DFT results

| Formula | Space group | System | Functional | Remark | T_N from exchange constants fitted to HSE06 energies of spin configurations [K] | lab value |
|---|---|---|---|---|---|---|
| monoclinic Fe$_2$O(PO$_4$) | No. 15 | transition: Néel | HSE06 fit to orders, Monte Carlo | - | 354 | Fe2O(PO4) (Pnma): Néel temperature = 250 K |
| orthorhombic HoFeO$_3$ | - | - | HSE06 fit to orders, Monte Carlo | classical, and 680 K with the quantum factor | 486 | Néel temperature = 639 K (orthoferrite) |
| Ba3CrO5 | I4/mcm | transition: Néel | HSE06 fit to orders, Monte Carlo | - | 4 | - |
| rhombohedral BiFeO$_3$ | - | - | HSE06 fit to orders, Monte Carlo | classical, and 702 K with the quantum factor | 501 | Néel temperature = 643 K (bulk form) |
| cobalt blue (CoAl$_2$O$_4$) | - | transition: Néel | HSE06 fit to orders, Monte Carlo | - | 7 | Néel temperature = 9.8 K (with about 6% of the Co swapped with Al, by NMR and neutron diffraction, on a powder) |
| grattarolaite (Fe$_3$O$_3$(PO$_4$)) | - | transition: Néel | HSE06 fit to orders, Monte Carlo | - | 205 | Néel temperature = 163 K (by heat capacity and magnetisation, on a polycrystal) |
| monoclinic K$_2$CoPt$_2$S$_4$ | No. 12 | transition: Néel | HSE06 fit to orders, Monte Carlo | - | 19 | - |
| monoclinic Mn$_5$O$_8$ | No. 12 | transition: Néel | HSE06 fit to orders, Monte Carlo | - | 75 | Néel temperature = 136 K (roughly) |